Computed values

Ga2AlSc3N6 (C2/m)
functional: r2SCAN0
theoretical band gap: 3.59 eV

SnGeTe3 (P2_1/c)
functional: PBE0
theoretical band gap: 1.32 eV

stranskiite (Zn2CuAs2O8), (001) surface, 12.6 Å thick film
functional: DFT (r2SCAN)
theoretical band gap: 1.67 eV

GeSn2N4(010) surface (P2_1/m), 8.3 Å thick film
functional: hybrid DFT (HSE06)
theoretical band gap: 1.11 eV

GaInTe2 (P-6m2)
functional: DFT (LDA)
remark: doubtful: the gap is so narrow that the bands may be crossed or inverted
theoretical band gap: 0.03 eV

Sn3PbO4 (P4mm)
functional: HSE06@PBE
theoretical band gap: 0.69 eV

ZnMgO2(11-20) surface (R-3m), 7.6 Å thick film
functional: PBE0@PBE
theoretical band gap: 3.25 eV
measured: ZnMgO2 (alloy, P63mc): band gap = 4.5 eV (film)

Sc2Ge2S5 (P-3m1)
functional: DFT (LDA)
theoretical band gap: 0.85 eV

SnGeO4 (Pnc2)
functional: GW (G0W0@PBE)
theoretical band gap: 2.80 eV

scandium tantalate (ScTaO4) (I-4m2)
functional: DFT (PBEsol)
theoretical band gap: 2.66 eV

TaTiSiGe(100) surface (Pmn2_1), 7.0 Å thick film
functional: DFT (PBE)
theoretical band gap: 0.00 eV

Mn3Ir (P63/mmc), (0001) surface, 4.0 Å film
functional: WC
remark: doubtful
theoretical band gap: 0.00 eV
measured: bulk Mn3Ir (L12 (AuCu3 type), Pm-3m): band gap = 0 eV (metallic, no gap)

GeSi2N4 (P2_1/m)
functional: HSE06@PBE
theoretical band gap: 5.43 eV

C11b niobium disilicide(001) surface, 8.2 Å thick film
functional: DFT (r2SCAN)
theoretical band gap: 0.00 eV
measured: bulk NbSi2 (P6222): band gap = 0 eV (a metal, no gap)

Pb2SSe(11-20) surface (P3m1), 7.6 Å thick film
functional: HSE06@PBE
theoretical band gap: 2.11 eV
measured: bulk PbS0.5Se0.5 (alloy, Fm-3m): band gap = 0.33 eV (300 K)

AlIn3N4 (Pm)
functional: PBE0@PBE
theoretical band gap: 1.85 eV

Cu3Zn (Pmmm), (110) surface, 6.3 Å film
functional: DFT (PBE)
theoretical band gap: 0.00 eV

InGaAlP3 (Cm)
functional: HSE06@PBE
theoretical band gap: 2.21 eV

tantala (Ta2O5) (Cmmm)
functional: DFT (PBEsol)
theoretical band gap: 2.08 eV
measured: Ta2O5 (phase not stated): band gap = 3.9 eV

GaIn2AlAs3P (Cm)
functional: DFT (LDA)
theoretical band gap: 0.27 eV

orthorhombic zinc silicon nitride(100) surface, 13.1 Å thick film
functional: HSE06@PBE
theoretical band gap: 3.54 eV

B1 lead selenide(001) surface, 9.3 Å thick film
functional: DFT (PBE)
theoretical band gap: 0.73 eV
measured: bulk PbSe (halite, Fm-3m): band gap = 0.27 eV

In3Pd2 (P-3m1)
functional: optB86b-vdW
theoretical band gap: 0.00 eV

BeNi, (110) film, about 11 Å thick, with Ga for the outermost Be
functional: PBE+SOC
theoretical band gap: 0.00 eV

ZrTaSe4 (C2/c)
functional: PBE+D3(BJ)
theoretical band gap: 0.00 eV

δ′-dititanium nitride(001) surface, 11.1 Å thick film
functional: BLYP
theoretical band gap: 0.00 eV

MgMoO4 (Cmcm)
functional: DFT (PBE)
theoretical band gap: 3.93 eV
measured: MgMoO4 (C2/m): band gap = 4.97 eV (single crystal, optical absorption edge)

Cu2AgCl3(100) surface (I-4m2), 3.8 Å thick film
functional: GLLB-SC
theoretical band gap: 3.23 eV

Ta2Se3S (P3m1)
functional: rev-vdW-DF2
theoretical band gap: 0.00 eV

Sb8Se5S7 (Pm)
functional: HSE06@PBE
theoretical band gap: 1.37 eV

Y3LaO4I4 (I4mm)
functional: HSE03
theoretical band gap: 4.21 eV

GaTi2, (10-10) thin film, thickness ~8 Å, Tl replacing the outermost Ga atoms
functional: DFT (PBEsol)
theoretical band gap: 0.00 eV